DFT results

- vuagnatite (CaAlSiO<sub>4</sub>(OH)): hybrid DFT (HSE06) electronic contribution to the dielectric constant 2.93, refraction index 1.71, n<sub>max</sub> − n<sub>min</sub> 0.022, sub-gap reflectivity R 0.069, high-frequency polarizability α<sub>∞</sub> 7.98 Å³ per formula unit
- A-type Y<sub>2</sub>O<sub>3</sub>: hybrid DFT (HSE06) electronic contribution to the dielectric constant 3.90, refraction index 1.98, n<sub>max</sub> − n<sub>min</sub> 0.048, sub-gap reflectivity R 0.108, high-frequency polarizability α<sub>∞</sub> 7.94 Å³ per formula unit; vs lab value: Y2O3 (Ia-3): electronic permittivity = 3.7 (from n squared), refractive index = 1.92 (average index)
- B2 Fe1 O4 in P-1, triclinic: hybrid DFT (HSE06) electronic contribution to the dielectric constant 3.36, refraction index 1.83, n<sub>max</sub> − n<sub>min</sub> 0.050, sub-gap reflectivity R 0.086, high-frequency polarizability α<sub>∞</sub> 5.96 Å³ per formula unit
- Ba3 Nb2 O9 Zn1 in P-3m1, trigonal: DFT (r2SCAN) electronic contribution to the dielectric constant 4.72, ε<sub>0</sub> − ε<sub>∞</sub> 47.4, refraction index 2.17, n<sub>max</sub> − n<sub>min</sub> 0.025, sub-gap reflectivity R 0.137, high-frequency polarizability α<sub>∞</sub> 27.3 Å³ per formula unit
- La3Ga3Al2SnO14 in P321: hybrid DFT (HSE06) electronic contribution to the dielectric constant 3.49, refraction index 1.87, n<sub>max</sub> − n<sub>min</sub> 0.002, sub-gap reflectivity R 0.091, high-frequency polarizability α<sub>∞</sub> 32.7 Å³ per formula unit
- Ba2 O6 Sn1 Ti1 in Fm-3m, cubic: hybrid DFT (HSE06) electronic contribution to the dielectric constant 4.57, refraction index 2.14, n<sub>max</sub> − n<sub>min</sub> 0.000, sub-gap reflectivity R 0.132, high-frequency polarizability α<sub>∞</sub> 17.4 Å³ per formula unit
- Mn2 O6 Sb1 V1 in P2<sub>1</sub>/c, monoclinic: r2SCAN+U and HSE06 electronic contribution to the dielectric constant 4.48, ε<sub>0</sub> − ε<sub>∞</sub> 19.0, refraction index 2.12, n<sub>max</sub> − n<sub>min</sub> 0.047, sub-gap reflectivity R 0.128, high-frequency polarizability α<sub>∞</sub> 13.9 Å³ per formula unit
- Li2 O7 W2 in P-1, triclinic: hybrid DFT (HSE06) electronic contribution to the dielectric constant 3.34, refraction index 1.83, n<sub>max</sub> − n<sub>min</sub> 0.188, sub-gap reflectivity R 0.086, high-frequency polarizability α<sub>∞</sub> 14.2 Å³ per formula unit
- F6 Ti1 Tl2 in P-3m1, trigonal: hybrid DFT (HSE06) electronic contribution to the dielectric constant 2.97, refraction index 1.72, n<sub>max</sub> − n<sub>min</sub> 0.046, sub-gap reflectivity R 0.070, high-frequency polarizability α<sub>∞</sub> 13.7 Å³ per formula unit
- Rb2PdC2 in P-3m1: hybrid DFT (HSE06) electronic contribution to the dielectric constant 4.17, refraction index 2.04, n<sub>max</sub> − n<sub>min</sub> 0.620, sub-gap reflectivity R 0.117, high-frequency polarizability α<sub>∞</sub> 16.2 Å³ per formula unit
- scheelite-type KRuO<sub>4</sub>: PBEsol+U electronic contribution to the dielectric constant 3.67, ε<sub>0</sub> − ε<sub>∞</sub> 3.49, refraction index 1.92, n<sub>max</sub> − n<sub>min</sub> 0.003, sub-gap reflectivity R 0.099, high-frequency polarizability α<sub>∞</sub> 11.3 Å³ per formula unit
- MoO3-II in P21/m: r2SCAN and r2SCAN+rVV10 electronic contribution to the dielectric constant 5.07, ε<sub>0</sub> − ε<sub>∞</sub> 10.5, refraction index 2.25, n<sub>max</sub> − n<sub>min</sub> 0.383, sub-gap reflectivity R 0.148, high-frequency polarizability α<sub>∞</sub> 6.79 Å³ per formula unit; vs lab value: MoO3 (Pnma): electronic permittivity = 5 (300 K, average over directions), refractive index = 2.3
- Au1 K1 O2 in Pmmm, orthorhombic: hybrid DFT (HSE06) electronic contribution to the dielectric constant 4.00, refraction index 2.00, n<sub>max</sub> − n<sub>min</sub> 0.749, sub-gap reflectivity R 0.111, high-frequency polarizability α<sub>∞</sub> 7.58 Å³ per formula unit
- La3FeInS7 in P63: hybrid DFT (HSE06) electronic contribution to the dielectric constant 6.29, refraction index 2.51, n<sub>max</sub> − n<sub>min</sub> 0.028, sub-gap reflectivity R 0.185, high-frequency polarizability α<sub>∞</sub> 43.3 Å³ per formula unit
- Cu1 F6 In1 in R-3, rhombohedral: hybrid DFT (HSE06) electronic contribution to the dielectric constant 2.83, refraction index 1.68, n<sub>max</sub> − n<sub>min</sub> 0.042, sub-gap reflectivity R 0.065, high-frequency polarizability α<sub>∞</sub> 9.04 Å³ per formula unit
- FeCl2 in C2/m: hybrid DFT (HSE06) electronic contribution to the dielectric constant 3.34, refraction index 1.83, n<sub>max</sub> − n<sub>min</sub> 0.197, sub-gap reflectivity R 0.086, high-frequency polarizability α<sub>∞</sub> 6.79 Å³ per formula unit; vs lab value: FeCl2 (lawrencite, R-3m): refractive index = 1.567 (at 589 nm, hexagonal crystal)
- B1 H6 Li2 N1 in R-3, rhombohedral: hybrid DFT (HSE06) electronic contribution to the dielectric constant 2.31, refraction index 1.52, n<sub>max</sub> − n<sub>min</sub> 0.010, sub-gap reflectivity R 0.042, high-frequency polarizability α<sub>∞</sub> 6.39 Å³ per formula unit
- Cu2CdSiTe2S2 in C2: hybrid DFT (HSE06) electronic contribution to the dielectric constant 7.65, refraction index 2.77, n<sub>max</sub> − n<sub>min</sub> 0.095, sub-gap reflectivity R 0.220, high-frequency polarizability α<sub>∞</sub> 30.6 Å³ per formula unit
- Ag2 Ba1 O2 in I4<sub>1</sub>/amd, tetragonal: hybrid DFT (HSE06) electronic contribution to the dielectric constant 4.88, refraction index 2.21, n<sub>max</sub> − n<sub>min</sub> 0.003, sub-gap reflectivity R 0.142, high-frequency polarizability α<sub>∞</sub> 12.5 Å³ per formula unit
- Fe2SiO4 in Pnma: hybrid DFT (HSE06) electronic contribution to the dielectric constant 3.41, refraction index 1.85, n<sub>max</sub> − n<sub>min</sub> 0.049, sub-gap reflectivity R 0.088, high-frequency polarizability α<sub>∞</sub> 8.23 Å³ per formula unit; vs lab value: electronic permittivity = 3.55 (along c, 295 K, oscillator fit to polarized infrared reflectance), refractive index = 1.86 (fayalite, at 589 nm, single listed value), size of the birefringence = 0.051 (fayalite, at 589 nm)
- Bi2 F8 Zn1 in C2/m, monoclinic: DFT (r2SCAN) electronic contribution to the dielectric constant 2.93, ε<sub>0</sub> − ε<sub>∞</sub> 15.8, refraction index 1.71, n<sub>max</sub> − n<sub>min</sub> 0.034, sub-gap reflectivity R 0.069, high-frequency polarizability α<sub>∞</sub> 14.9 Å³ per formula unit
- Al1 Fe2 O7 Sr2 Y1 in Ima2, orthorhombic: r2SCAN+U and HSE06 electronic contribution to the dielectric constant 3.82, refraction index 1.95, n<sub>max</sub> − n<sub>min</sub> 0.010, sub-gap reflectivity R 0.104, high-frequency polarizability α<sub>∞</sub> 20.1 Å³ per formula unit, highest longitudinal-optic (LO) polar mode frequency 875 cm⁻¹
- Sb2 Se3 in R-3c, rhombohedral: r2SCAN and r2SCAN+rVV10 (remark: has imaginary modes) electronic contribution to the dielectric constant 20.3, refraction index 4.51, n<sub>max</sub> − n<sub>min</sub> 0.127, sub-gap reflectivity R 0.405, high-frequency polarizability α<sub>∞</sub> 30.8 Å³ per formula unit, highest longitudinal-optic (LO) polar mode frequency 182 cm⁻¹; vs lab value: Sb2 Se3 (Sb2S3 type, Pnma): electronic permittivity = 15.1 (single crystal, along c, 90 K, infrared reflectivity); Sb2 Se3 (amorphous): refractive index = 3.285 (at 1550 nm, ellipsometry)
- Cr1 F6 Zr1 in I4/mmm, tetragonal: r2SCAN+U and HSE06 (remark: has imaginary modes) electronic contribution to the dielectric constant 2.05, ε<sub>0</sub> − ε<sub>∞</sub> 3.72, refraction index 1.43, n<sub>max</sub> − n<sub>min</sub> 0.003, sub-gap reflectivity R 0.031, high-frequency polarizability α<sub>∞</sub> 8.63 Å³ per formula unit